Simulation summary

PBE predicts that Li$_{2}$Ga (space group #189) (remark: doubtful) has a density of states within about 0.2 eV of the Fermi level of 0.293 states/eV per atom. PBEsol predicts that MgPd$_{6}$Au (space group #123) has a density of states within about 0.2 eV of the Fermi level of 1.041 states/eV per atom. LDA predicts that IrCoAl$_{2}$ (space group #225) has a density of states within about 0.2 eV of the Fermi level of 0.400 states/eV per atom and a mean Fermi velocity of 3.666 10⁵ m/s. BLYP gives La2Sb (space group I4/mmm) (+2% biaxial strain in the (001) plane, other dimensions held) a density of states within about 0.2 eV of the Fermi level of 1.470 states/eV per atom. r2SCAN predicts that RuCoNiGe6 (space group P3m1) has a density of states within about 0.2 eV of the Fermi level of 0.407 states/eV per atom. RPBE predicts that CoCuSbP (space group #156) (biaxially strained by -1% in the (11$\bar{2}$0) plane) has a density of states within about 0.2 eV of the Fermi level of 0.545 states/eV per atom, a mean Fermi velocity of 4.837 10⁵ m/s, an energy relative to the unstrained cell of 1.347 meV/atom and a mean in-plane stress, positive in tension of -1.338 GPa. LDA predicts that CuGeSb2S5 (space group P3m1) (+1% biaxial strain in the (0001) plane) has a density of states within about 0.2 eV of the Fermi level of 0.471 states/eV per atom, an energy relative to the unstrained cell of 1.484 meV/atom and a mean in-plane stress, positive in tension of 1.165 GPa. Experimentally, BiFeO3 (R3c) has an ordered moment of 3.9 μB (for Fe, give or take 0.2, including the spin that spreads onto neighbouring oxygen, at 5 K, by inelastic neutron scattering, on a single crystal). r2SCAN gives BFO (space group #161) (biaxially strained by -1% in the (10$\bar{1}$0) plane) a density of states within about 0.2 eV of the Fermi level of 0.390 states/eV per atom, a spin polarisation near the Fermi level of -45.61 % and a largest spin moment on one atom of 3.369 μB. PBE predicts that InBSb$_{2}$ (space group #156) has a density of states within about 0.2 eV of the Fermi level of 0.253 states/eV per atom and a mean Fermi velocity of 4.758 10⁵ m/s. PBEsol predicts that AlB$_{4}$As$_{5}$ (space group #160) (remark: doubtful) has a density of states within about 0.2 eV of the Fermi level of 0.095 states/eV per atom. PW91 predicts that NbW$_{3}$ (space group #65) has a density of states within about 0.2 eV of the Fermi level of 0.418 states/eV per atom. PBE predicts that NbAl (space group #166) has a density of states within about 0.2 eV of the Fermi level of 0.735 states/eV per atom. LDA (VWN) gives Sc$_{2}$CO (space group #166) (biaxially strained by +1.6% in the (0001) plane) a density of states within about 0.2 eV of the Fermi level of 0.069 states/eV per atom. TPSS gives Ti$_{3}$MoSi$_{4}$ (space group #47) a density of states within about 0.2 eV of the Fermi level of 0.595 states/eV per atom. r2SCAN+rVV10 gives Ga4SeTe5 (space group Cm) a density of states within about 0.2 eV of the Fermi level of 0.248 states/eV per atom. LDA predicts that GeSSe (space group #164) has a density of states within about 0.2 eV of the Fermi level of 0.225 states/eV per atom.